La₂BaO₂ (#164)
functional: r²SCAN
formation energy: -2.22 eV/atom

AlZn₂LiSe₄ (#121)
functional: G0W0 with spin-orbit coupling
computed band gap: 3.55 eV

chalcopyrite GaCuSe₂
functional: r²SCAN
density: 5.53 g/cm³
energy above competing phases: -42 meV/atom
cohesive energy: 3.52 eV/atom
measured: density 5.56 g/cm³ (chalcopyrite), cohesive energy 3.456 eV per atom (mass spectrometry)

BaP₂ (#14)
functional: r²SCAN+rVV10
bulk modulus: 42 GPa

Ba₃Ti₃O₁₂B₂ (#189), neutral oxygen monovacancy
functional: r²SCAN
change of the net moment by a vacancy: 0.00 μB

2H-WSe₂
functional: HSE06
computed least direct gap: 1.94 eV
computed band gap with spin-orbit coupling: 1.41 eV
measured: smallest direct gap 1.62 eV (300 K, piezoreflectance), band gap 1.2 eV (2H)

PdCa₂Ge₃ (#191)
functional: r²SCAN
formation energy: -0.75 eV/atom

Pb₂Rh₃Sb (#191)
functional: r²SCAN
shear modulus: 60 GPa
Young's modulus: 157 GPa

MoRb₂Se₄ (#62)
functional: G0W0 from r²SCAN
computed excess of the least direct gap over the band gap by G0W0, before the exciton: 0.00 eV

Au₈MnCs₈I₁₅Br₈ (#1)
functional: r²SCAN+rVV10
remark: the magnetic order is undecided
net magnetic moment: 0.12 μB/atom

AlCu₇ (#225), (111)-oriented surface
functional: the study of adsorption in BEEF-vdW (on RPBE's structures)
spread of the adsorption energy of S over BEEF-vdW's ensemble: 0.17 eV

CdCu₂SiTe₃Se (#8)
functional: HSE06
computed band gap: 1.23 eV

MoLa₂LiO₆ (#14)
functional: r²SCAN
shear modulus: 42 GPa
Young's modulus: 111 GPa

CdBeSi₂As₄ (#82), titanium on the silicon site
functional: the study of a defect (r²SCAN, against HSE06's band edges)
defect's formation energy in mid-gap, under the growth that favours it: 0.95 eV

Mn₃V₃Si₂ (#155), (10-14)-oriented surface, without spin polarization
functional: r²SCAN
surface energy: 3.01 J/m2

Sn₂SeS (#26)
functional: HSE06
computed least direct gap: 1.38 eV
computed band gap with spin-orbit coupling: 0.86 eV